Simulation summary

(0001) trigonal Te surface in P3221, 11.9 Å thin film by PBE => CBM depth below vacuum 4.97 eV; vs experiment: Te (P3121): electron affinity 4.44 eV (298 K)
trigonal MgZn3O4 in P3m1, Mg-site Cu (Cu_Mg), 1 in every 4 substituted by r²SCAN+D4 (remark: doubtful: it includes the strain energy of another functional's geometry) => ΔE_sub 5.15 eV
AgIn in P-6m2, (11-20) surface, 6.4 Å film by LDA (remark: doubtful) => DOS near EF (about ±0.2 eV) 0.401 states/eV per atom
orthorhombic ZrTi2NbB8 in Cmmm by PET-OMat-S (machine-learned potential) => formation energy from the elements -0.94 eV/atom
FeTeSe in Pmn21, (100) surface, 5.6 Å film by PBEsol (remark: doubtful: it includes the strain energy of another functional's geometry) => γ_surf 1.11 J m⁻²
BiSbSeTe2 in C2/m, sheet, 1 layer by PBE+D3(BJ) => average nearest-neighbor distance 2.985 Å, out-of-plane distance between the outermost atoms 7.194 Å, lattice parameter a 4.217 Å, b 7.314 Å
rhombohedral Sc4C3 in R-3m, C-site N (N_C) (6-fold site), N doping level: 16.7% by PBEsol0 (remark: doubtful: the moment doesn't fit the electron count, so bands are partly filled on this k-mesh) => theoretical ε(lowest unoccupied) − ε(highest occupied) 0.000 eV, total spin magnetic moment of the cell 0.625 μ_B, largest local spin magnetic moment μ_spin 0.082 μ_B
rhombohedral VF3 in R-3c by rSCAN => DOS near EF (about ±0.4 eV) 0.362 states/eV per atom, spin polarization ratio near the Fermi energy 100 %, largest local spin magnetic moment μ_spin 1.568 μ_B
willemite-II Si3N4, neutral N monovacancy (V_N), simulation box of 28 atoms by PBE => average outward displacement of the defect's nearest neighbors -0.053 Å, maximum change in position of a host atom 0.079 Å
orthorhombic WS2 in Pmn21 by PET-OMat-S (machine-learned potential) (remark: doubtful: it includes the strain energy of another functional's geometry) => formation energy from the elements -0.62 eV/atom; vs experiment: WS2 (P63/mmc): formation enthalpy -62 kcal/mol (298 K)
hexagonal TaNbCN in P-6 by PET-OMat-S (machine-learned potential) => bulk modulus B0 279 GPa
orthorhombic ZrRuP in Pnma by r2SCAN => DOS near EF (about ±0.4 eV) 0.513 states/eV per atom
Sc4InN5 in I4/m, (001) surface, 6.8 Å film by rev-vdW-DF2 => CBM depth below vacuum 2.96 eV
InGaS3 in R3c, neutral S interstitial, 30-atom cell by PBE => theoretical ε(lowest unoccupied) − ε(highest occupied) 0.165 eV
Ti3Nb3Al2C4 in P3m1 by MACE-MPA-0 (machine-learned potential) => formation energy from the elements -0.71 eV/atom
tetragonal Cu2InGaSe4 in I-4, Ga-site Cd (Cd_Ga), 1 in every 4 substituted by PBE+D3(BJ) => theoretical ε(lowest unoccupied) − ε(highest occupied) 0.000 eV
Mg2SSe in P3m1 by PBE => atomic volume 24.9 A^3/atom
Sb2SeTe2, neutral Sb vacancy (next to 3 Se and 3 Te) in a sheet, 35-atom cell by PBE (remark: doubtful) => electron work function 5.27 eV
cubic NaLiSe in F-43m by SCAN => average electron effective mass 0.28 mₑ
Nb2HfO6 in P42/mnm, (001) surface, 9.0 Å film by HSE06 (remark: doubtful: the cells may differ in a second way, such as a distortion that only some of them made, so their differences needn't come from the stated change) => theoretical band gap 2.10 eV
(10-10) δ-AuSn surface in P63/mmc, 15.3 Å thin film by r²SCAN+D3(BJ)-ATM => DOS near EF (about ±0.2 eV) 0.425 states/eV per atom
trigonal Ba3Zn3AsPTeO14 in P3 by MACE-MPA-0 (machine-learned potential) => modulus of rigidity (Hill average) 31.00 GPa, Young's modulus (Voigt–Reuss–Hill average) 81.76 GPa, maximum zone-centre phonon frequency ω_max of the modelled cell 1002 1/cm, formation energy referenced to the P321 phases of Ba3Zn3P2TeO14 and Ba3Zn3As2TeO14 0.719 meV atom⁻¹, Poisson's ratio νH in the Hill approximation 0.319, polycrystalline longitudinal sound velocity 4.825 km/s
PtS2 in P-3m1, sheet, 2 layers by HSE06 => VBM depth below vacuum 6.08 eV
(110) zinc-blende CdS surface, 6.2 Å thin film by PBEsol => VBM depth below vacuum 5.87 eV; vs experiment: CdS (phase not stated): ionisation energy 6.7 eV (single crystal, (110) face, 1x1 surface)
rock-salt NaBr in Fm-3m, (001) surface, 8.9 Å film by PET-MAD-S 1.6+D3(BJ) (machine-learned potential) => γ_surf 0.27 J m⁻²; vs experiment: surface energy 0.178 J/m² ((001) face, extrapolated to 0 K, cleavage or contact angle)
MnP-type PdSi in Pnma by PBE => DOS near EF (about ±0.2 eV) 0.273 states/eV per atom
(11-20) rhombohedral LaCuNCl surface in R3m, 8.0 Å thin film by PW91 => VBM depth below vacuum 3.44 eV
monoclinic ZnWO4 in C2/c, 2D form, 2 monolayers by r²SCAN+rVV10 => CBM depth below vacuum 4.20 eV
AlN by GW (G0W0 from PBE) => theoretical band gap 5.64 eV; vs experiment: band gap 6.05 eV (2H, direct)
Ga3P2N in Cmc21 by PBEsol => lattice parameter a 10.86 Å, b 6.234 Å, lattice parameter c 5.905 Å, volumetric mass density 4.737 g/cm3, average nearest-neighbor distance 2.095 Å, average distance from P to its 4 nearest neighbors 2.348 Å
trigonal PtSeTe in P3m1 by PBE => formation energy from the elements -0.37 eV/atom
(111) L12 YIn3 surface, 10.5 Å thin film by LDA => theoretical band gap 0.00 eV; vs experiment: bulk YIn3 (Pm-3m): band gap 0 eV (a metal, no gap)